First-principles data

| Crystal | Symmetry | Functional | Bulk elastic modulus [GPa] | measured |
|---|---|---|---|---|
| Ti2Cu3 | I4/mmm | DFT-r2SCAN | 147 | - |
| Na3Li2SrNbNiAs4 | Pm | r²SCAN+rVV10 | 26 | - |
| Sc5CN4 | I4/m | DFT-r2SCAN | 201 | - |
| GeNbSe | P4/nmm | DFT-r2SCAN | 49 | - |
| Ni2Pd5 | I4/mmm | DFT-r2SCAN | 190 | - |
| V4MoC4 | I4/m | DFT-r2SCAN | 257 | - |
| rock-salt chromium nitride | Fm-3m | DFT-r2SCAN | 268 | bulk modulus = 257 GPa (powder, 300 K, synchrotron X-ray diffraction in a large-volume press) |
| Bi3Rh3O11 | Pn-3 | DFT-PBEsol | 154 | - |
| manganese(II) fluoride | Pca21 | r²SCAN+U | 97 | MnF2 (P42/mnm): bulk modulus = 88 GPa |
| Cu2Si2As3P | Pmn21 | DFT-r2SCAN | 87 | - |
| HfZrO | P21/c | DFT-r2SCAN | 177 | - |
| Y3CO | Fddd | DFT-r2SCAN | 96 | - |
| Cs2Zn3Te4 | Ibam | DFT-r2SCAN | 21 | - |
| Li2CdZnBi2 | P-4m2 | r²SCAN+rVV10 | 40 | - |
| CsSnBi | Cmc21 | DFT-r2SCAN | 19 | - |
| gallium selenide | Pnnm | r²SCAN+rVV10 | 26 | GaSe (P-6m2): bulk modulus = 28.6 GPa (the Reuss average, which is a lower bound, from measured elastic constants) |